Computed values

Formula; Space group; Case; Theory; Remark; Result; observed
trirutile Ta2VO6; -; +2% biaxial strain in the (001) plane; r2SCANh; not the ground state; calculated band gap 1.22 eV; -
ordered MnGaAl0.5In0.5; Amm2; -; PET-OMat-S (machine-learned potential); -; cell volume per atom 17.3 Å³ per atom; -
RuCu2Al4; Cmmm; -; BEEF-vdW; -; bulk modulus 126 GPa; -
C6H6N2O2; Pna21; at 4 GPa; r2SCAN+D3(BJ)-ATM; doubtful: the cell isn't fully relaxed; cell volume per atom 7.8 Å³ per atom; C6H6N2O2 (Pna21) at ambient pressure: volume 9.22 Å³/atom (100 K, diffraction)